Simulation summary

Task: estimate the PBEsol result for a Pb5Se4Te(010) slab (#71) (9.3 Å film).
Answer: ionization potential (IP) 4.47 eV

Task: estimate the HSE03 result for SnGe3 (R-3m).
Answer: electronic density of states near the Fermi level (within about 0.4 eV) 0.042 states/eV per atom

Q: What does PBEsol+D3(BJ) give for dicalcium magnesium disilicate (#113)?
A: The calculated maximum gap around the Fermi energy is 4.540 eV and the calculated energy separation between the highest filled and lowest empty states is 4.540 eV.
When it is measured, the optical gap is 7.0 eV (roughly, between 10 K and room temperature, from the excitation spectra of Eu²⁺).

Q: What does r2SCAN+rVV10 give for a germanium-for-arsenic substitution in CoAsO4 (#30) (1 in 4)?
A: The total spin magnetic moment of the cell is 1 μB and the largest single-site spin moment (m_max) is 0.373 μB.

Task: estimate the HSE12 result for the (110) surface of MnN (I4/m) (10.5 Å film) (remark: doubtful).
Answer: electron affinity 5.64 eV

Task: estimate the r²SCAN result for a molybdenum-for-niobium substitution (site 3 of 4) in Nb5Ta3P8 (#38) (1 in 10).
Answer: substitution energy 0.86 eV

Q: What does HSE06 give for a neutral O interstitial in TaNb2Rh3 (P4/mmm) (24-atom cell)?
A: The electronic density of states near the Fermi level (within about 0.4 eV) is 0.575 states/eV per atom.

Q: What does HSE06 give for a thin film exposing the (100) face of In2Pd4Ca (about 12 Å thick (on the ordered crystal's own axes))?
A: The electronic density of states near the Fermi level (within about 0.2 eV) is 0.329 states/eV per atom.

Q: What does r²SCAN give for PtTa2 (#140)?
A: The V/N is 17.6 Å³/atom.

Q: What does sX-LDA give for an Al2In2P3As(11-20) slab (#156) (6.1 Å film)?
A: The calculated band-gap energy is 1.50 eV.

Task: estimate the MACE-MPA-0 (machine-learned potential) result for a NiY2BaO5(100) slab (#71) (3.7 Å film) (remark: not the ground state).
Answer: surface energy 0.99 J/m^2

Task: estimate the r²SCAN result for Bi substituting for Nb in C15 NbCo2 (Fd-3m) (1 in 8).
Answer: substitution energy 1.74 eV

Q: What does MACE-MPA-0 (machine-learned potential) give for a platinum-for-aluminum substitution in B2 AlIr (#221) (1 in 16)?
A: The substitution energy is 2.86 eV.

Task: estimate the r²SCAN result for a neutral vacancy on the magnesium sublattice in Ni3Mg2B (#166) (24-atom cell).
Answer: mean radial displacement of the defect's first coordination shell (positive outward) -0.012 Å and displacement d_max of the most displaced host atom 0.362 Å

Q: What does SevenNet-0 (machine-learned potential) give for an Al5CuPtSr(010) slab (#44) (18.2 Å film)?
A: The surface energy is 0.88 J/m^2.

Q: What does PBEsol give for a neutral O interstitial in UWB4 (Cmmm) (24-atom cell, from the pure elements)?
A: The formation enthalpy is -0.20 eV.

Q: What does r²SCAN give for an AgScLa2(110) slab (#99) (5.0 Å film)?
A: The surface energy is 0.80 J/m^2.

Task: estimate the rev-vdW-DF2 result for a neutral vacancy on the sulfur sublattice (site 7 of 7) in Mo2Nb2S7Se (#156) (36-atom cell, from the pure elements).
Answer: formation enthalpy 2.92 eV

Task: estimate the PBEsol result for a Ni2GeSi(001) slab (#11) (17.0 Å film).
Answer: surface energy 1.64 J/m^2

Task: estimate the SCAN+rVV10 result for a neutral vacancy on the arsenic sublattice (site 2 of 3) in Al3InPAs3 (#156) (32-atom cell) (remark: doubtful: the moment doesn't fit the electron count, so bands are partly filled on this k-mesh).
Answer: total spin magnetic moment of the cell 0.796 μB and largest single-site spin moment (m_max) 0.056 μB

Q: What does r²SCAN give for Ti2NiAu (P4mm)?
A: The electronic density of states near the Fermi level (within about 0.4 eV) is 0.825 states/eV per atom.

Q: What does PBEsol give for a PdMnS2(10-10) slab (#166) (5.4 Å film)?
A: The average nearest-neighbor distance ⟨d_NN⟩ is 2.208 Å, the vertical distance between the film's topmost and bottommost nuclei is 5.547 Å and the separation of the closest pair of atoms is 2.118 Å.

Q: What does r²SCAN give for Au substituting for V in MgVO3 (Cmcm) (16.7% Au)?
A: The total spin magnetic moment of the cell is 2 μB and the largest single-site spin moment (m_max) is 0.753 μB.

Q: What does r²SCAN give for a neutral S vacancy in CaLaCuSSe2 (Cmcm) (36-atom cell)?
A: The displacement d_max of the most displaced host atom is 0.094 Å.

Q: What does r²SCAN give for Cu substituting for Ga (6-fold site) in Ca2Ga2O5 (Ima2) (1 in 8)?
A: The substitution energy is 3.87 eV.

Task: estimate the HSE06 result for neutral sodium on the ruthenium site in RuSr2NaO6 (#14) (40-atom cell, from the pure elements) (remark: doubtful: it includes the strain energy of another functional's geometry).
Answer: formation enthalpy 8.90 eV

Task: estimate the rVV10 result for TaZrSe2Te2 (#164).
Answer: electronic density of states near the Fermi level (within about 0.4 eV) 0.438 states/eV per atom, Voigt–Reuss–Hill shear modulus 23.81 GPa, Young's modulus (Voigt–Reuss–Hill average) 58.58 GPa, C11 98.20 GPa, C12 22.47 GPa and C13 13.75 GPa

Q: What does HSE06 give for Sc substituting for Zr (13-fold site) in Zr6RuBi2 (P31m) (1 in 18)?
A: The substitution energy is -0.32 eV.

Task: estimate the PBEsol result for a La6PAs5(010) slab (#12) (12.9 Å film).
Answer: electron work function 3.39 eV

Task: estimate the PBEsol result for the (10-10) surface of IrCo2NiGa4 (R-3m) (4.7 Å film).
Answer: electronic density of states near the Fermi level (within about 0.2 eV) 0.662 states/eV per atom, degree of spin polarisation around E_F -13.88 % and largest single-site spin moment (m_max) 0.675 μB

Task: estimate the SCAN result for a SnSi8C(010) slab (#8) (3.7 Å film).
Answer: ionization potential (IP) 5.32 eV

Task: estimate the r2SCAN+rVV10 result for an Al4Cu2Co(11-20) slab (#166) (5.5 Å film).
Answer: magnetic moment 0.19 μB per atom